First-principles data

[r2SCAN+rVV10] thallium carbonate (space group C2/m, monoclinic): volume = 17.1 Å³/atom
[r2SCAN meta-GGA] BaB2O4 (space group P212121): volume = 12.8 Å³/atom; vs measured: BaB2O4 (R3c): volume = 13.85 Å³/atom (173 K, diffraction)
[r2SCAN meta-GGA] Sc3Mg2SbO9 (space group P3c1, trigonal): volume = 11.3 Å³/atom
[DFT (PBE)] Mn3NiLi2O8 (space group R-3m, rhombohedral): volume = 9.9 Å³/atom
[r2SCAN meta-GGA] MnMo6Ti (space group I4/mmm, tetragonal): volume = 15.2 Å³/atom
[r2SCAN+D3] magnesium fluoride (space group I4_1/amd, tetragonal): volume = 11.8 Å³/atom; vs measured: MgF2 (P42/mnm): volume = 10.87 Å³/atom (diffraction)
[r2SCAN+U] IrCoSr2O6 (space group P-1, triclinic): volume = 12.6 Å³/atom
[DFT (PBE)] ZrSc3CaSi5 (space group P2_1/m, monoclinic): volume = 18.9 Å³/atom